ScFe6Ga6 (Immm): calculated and measured properties

Volume
- calculated, LDA: 12.77 Å³/atom
- calculated, PET-OMat-S (machine-learned potential): 13.92 Å³/atom
- calculated, r2SCAN: 13.84 Å³/atom
- calculated, PBE: 13.89 Å³/atom
- expt.: 13.99 Å³/atom (diffraction)